Calculated properties

ordered Cd<sub>0.5</sub>Zn<sub>0.5</sub>S<sub>0.5</sub>Se<sub>0.5</sub> (space group Pmm2), point defect Ag<sub>Cd</sub>, 1 out of 8
functional: PBE+rVV10L
calculated widest gap in the density of states around E<sub>F</sub>: 0.861 eV
calculated E<sub>LUMO</sub> − E<sub>HOMO</sub>: 0.000 eV
measured: Cd0.5Zn0.5S0.5Se0.5 (wurtzite, P63mc): band gap = 2.43 eV (film, 300 K, optical transmission)